Calculated properties

compound, symmetry, observed, method, volume per atom [Å³ per atom]
RuSe2, Pa-3, volume = 17.41 Å³/atom (diffraction), r2SCANh, 17.6
ordered ZnTe0.5S0.5, I-42d, -, r²SCAN, 23.7